Calculated properties

- LaNiAl4Ge2 [R-3m], (10-10) facet, 3.6 Å film: DFT-r2SCAN N(E) within ~0.2 eV of E_F 0.621 states/eV per atom
- Li4Cd2Si2SeS5Te2 [P1]: DFT-PBEsol D_calc 3.686 g cm⁻³, average nearest-neighbor distance 2.310 angstrom, a-axis lattice constant 6.849 angstrom, b 7.078 angstrom, c-axis lattice parameter 7.895 angstrom, avg. distance from Se to its 4 NNs 2.499 angstrom
- DyHg [Pm-3m]: LDA+U net spin moment 2.37 Bohr magnetons per atom
- FrMnSb [P4/nmm], Ge-on-Sb substitution, 1 in 8: GAM (remark: doubtful: it includes the strain energy of another functional's geometry) substitutional energy 1.35 eV
- SnGe10Si [P3m1], neutral Si-site vacancy, 48-atom cell, from the pure elements: DFT-r2SCAN (remark: doubtful: a label or description may not fit the structure that was computed) E_f 2.29 eV
- YRh6Si4 [P-6m2], Pd-on-Rh substitution (4-fold site), 1 in 18: optB88-vdW N(E) within ~0.4 eV of E_F 0.368 states/eV per atom
- NiSbAs [Pmn21], (010) facet, 9.8 Å film: MACE-MPA-0 (machine-learned potential) surface energy 0.95 J m-2
- Ge3AsP2 [C2/m]: r2SCAN+D3(BJ) m_h* (harmonic average over directions) 0.329 m0
- ZrS2I2 [C2/m], neutral I-on-S antisite defect (site 1 of 2), 30-atom cell: N12-SX calculated widest gap in the density of states around E_F 1.378 eV, calculated ε(lowest unoccupied) − ε(highest occupied) 1.378 eV, total magnetization of the cell 1 Bohr magnetons, largest on-site spin moment 0.374 Bohr magnetons
- double perovskite Ca2AlNbO6, (010) facet, 10.8 Å film: vdW-DF3-opt2 (remark: doubtful: it includes the strain energy of another functional's geometry) surface energy 1.62 J m-2
- MgV2O4 [I41/amd]: DFT-HSE06 N(E) within ~0.4 eV of E_F 0.001 states/eV per atom, largest on-site spin moment 1.636 Bohr magnetons; vs measured: ordered moment 0.7 μB (for V, neutron diffraction)
- ordered LaSe0.8S0.2 [I4/mmm], (110) facet, 12.0 Å film: mBEEF (remark: doubtful: it includes the strain energy of another functional's geometry) surface energy 0.46 J m-2
- Hf4PdPtNi2Si4 [Pm]: LAK average electron effective mass 0.90 m0
- HfSbS4, ultrathin sheet: DFT-r2SCAN a-axis lattice constant 3.670 angstrom, b 6.508 angstrom, separation of the outermost nuclei along the surface normal 2.925 angstrom
- RuInO4 [P2/c]: DFT-PBEsol (remark: not the ground state; doubtful) volume 11.6 A^3/atom
- Ga2Se3 [C2/m], ultrathin sheet, 2 layers: r2SCAN+D3(BJ) average nearest-neighbor distance 2.399 angstrom, separation of the outermost nuclei along the surface normal 10.98 angstrom, avg. interlayer spacing 6.718 angstrom